| Formula | Space group | Method | Result | observed |
|---|---|---|---|---|
| Pb₂TeCl₂ | No. 164 | HSE06, on r2SCAN+rVV10's cells | strain-induced change in E_g (HSE06, 1% in-plane tension) -118 meV | - |
| Rb₂SiSeS₂ | No. 12 | r2SCAN+rVV10 | volume 30.1 Å3/atom | - |
| Mg₂GeTeBr₄ | No. 164 | HSE06 with spin-orbit coupling | direct–fundamental bandgap difference ΔE_g in HSE06 with SOC 0.61 eV | - |
| MgAl2S4 | Pnma | HSEsol | volume 18.8 Å3/atom | volume = 19.10 Å³/atom (diffraction) |
| HgMn2Te2 | I4/mmm | r2SCAN+rVV10 | formation energy per atom -0.40 eV/atom | - |
| YPt₅ | No. 216 | r²SCAN | ρ_calc 16.95 g cm⁻³; cohesive energy 6.09 eV/atom; D(E_F) 0.849 per eV per atom | - |
| T′-lanthanum cuprate | - | r²SCAN | formation energy per atom -2.84 eV/atom | - |
| LiLa₂FeO₆ | No. 148 | r2SCAN+U | volume 11.3 Å3/atom | - |